Simulation summary

[DFT-PBE] RbBa2P5O15 [Pc]: length of lattice vector a = 8.850 Å, unit-cell parameter b = 7.457 Å, unit cell dimension c = 14.157 Å, unit cell parameter beta = 128.61 °
[r2SCAN, corrected for spin-orbit coupling] chalcopyrite silver indium telluride: ΔHf = -0.37 eV atom⁻¹ [observed: formation enthalpy = -115.1 kJ/mol (powder, 298 K, solid-state EMF at 420-489 K)]
[optB86b-vdW] LaOBr [P4/nmm]: length of lattice vector a = 4.138 Å, unit cell dimension c = 7.406 Å [observed: a = 4.159, c = 7.392 Å (diffraction)]
[r2SCAN0] α-titanium silicon carbide: isotropic modulus of rigidity = 165 GPa, isotropic Young's modulus = 394 GPa, ν_iso = 0.191, stiffness matrix element C11 = 423 GPa, stiffness matrix element C12 = 107 GPa, stiffness matrix element C13 = 108 GPa [observed: shear modulus = 139 GPa, Young's modulus = 320 GPa (312 MAX phase, ceramic, approximate), Poisson's ratio = 0.2]
[r2SCAN+D4] Ag2In2GeSe6 [Cc, #9]: ΔHf = -0.46 eV atom⁻¹
[DFT-HSE06] KYbSiS4 [P21, #4], geometry: r2SCAN: calculated energy band gap = 2.00 eV [observed: KYbSiS4 (monoclinic): band gap = 2.34 eV (single crystal)]
[RPBE] tetragonal spinel lithium zinc niobate [P4322, #95]: ΔHf = -2.11 eV atom⁻¹
[PET-OMat, Reuss's bound at 300 K, on a structure that the potential relaxed and DFT didn't] phenacite (beryllium silicate): bulk modulus B0 = 169 GPa [observed: bulk modulus = 212.8 GPa (isotropic average of measured elastic constants)]
[r2SCAN+D3] bis-boronic acid [P21/c, #14]: mean atomic volume = 8.6 Å3/atom [observed: volume = 8.98 Å³/atom (273 K, diffraction)]
[optB88-vdW] cubic hafnium(IV) nitride: stiffness matrix element C33 = 419 GPa, stiffness matrix element C44 = 118 GPa, stiffness matrix element C66 = 118 GPa
[optB86b-vdW] magnesium chromite [Cmcm, #63]: μ_spin(Cr) = 2.25 Bohr magnetons [observed: MgCr2O4 (phase not stated): ordered moment = 2.63 μB (for Cr, 4.2 K)]
[BEEF-vdW] RuGa2 [Fddd, #70]: mean atomic volume = 14.7 Å3/atom